Computed values

* Bi1 Na2 Te4 Y1 in P2/m, -2% (100) biaxial strain: PET-OMAD-S+D3(BJ) (machine-learned potential) average volume per atom 28.8 Å³ per atom
* Al1 F6 Sr1 in Fm-3m, using the CaAlF6 cell parameters: LDA (remark: without LO-TO splitting) top zone-centre optical mode 756 cm-1
* Bi2 Cs1 F7 in Cmmm, [001] axis strained uniaxially by +1.5%: SOGGA average volume per atom 19.6 Å³ per atom
* Ca3Mg4Ag2La3 in Imm2: HISS average volume per atom 30.2 Å³ per atom
* B1 N1 in Fmm2: LDA (VWN) computed Eg^dir 4.394 eV; vs lab value: B1 N1 (hexagonal (layered), P63/mmc): smallest direct gap 6.42 eV (film, 300 K, photocurrent excitation spectroscopy)
* H1 In1 Se1 in P-1: HSE electronic DOS in a window of about ±0.2 eV centered on the Fermi energy 0.186 states/eV per atom
* Br3 Li6 N1 in P-3m1, using the Li6NCl3 cell parameters: r²SCAN computed Eg^dir 3.123 eV
* Ba2 O6 Pb1 Pt2 Sr1 in Cm: HSE average volume per atom 16.5 Å³ per atom
* Mo1 Ta1 in Fd-3m: PBEsol+SOC average volume per atom 16.3 Å³ per atom
* TaS2 in R-3m, +4.5% shear strain between [11-20] and [1-100]: rev-vdW-DF2 (remark: without LO-TO splitting) top zone-centre optical mode 375 cm-1; vs lab value: unstrained TaS2 (2H, P63/mmc): highest zone-centre phonon 404 cm⁻¹ (single crystal, 300 K, Raman spectroscopy)
* Hf2 Pd1 Pt1 in P4/mmm: PET-MAD-S 1.6 (machine-learned potential) (remark: doubtful: it relaxed to a cell whose proportions differ from the given one's by over 8%) average volume per atom 18.1 Å³ per atom
* Hg2Zn3S2Se3 in R3m, on the lattice of Cd2Zn3S2Se3: r²SCAN mean nearest-neighbour distance 2.438 Å, average of the 4 shortest interatomic distances from the Hg site 2.579 Å
* Au3 K3 P2 in R-3m: GGA-PBEsol (remark: doubtful) ε∞ (isotropic average) 9.111, mean long-wavelength refractive index 3.018
* 2H-WSe2 in P6_3/mmc, +1.5% (0001) biaxial strain: rVV10 strain energy 5.921 meV per atom, average in-plane stress (tensile positive) 2.904 GPa
* Al2 La1 Mg1 in P4/mmm: LDA electronic DOS in a window of about ±0.2 eV centered on the Fermi energy 0.476 states/eV per atom
* wolframite-type NiWO4: SevenNet-l3i5 (machine-learned potential) (remark: not the ground state) minimum optical phonon frequency ω_min at the Γ point (imaginary modes negative) 94.47 cm-1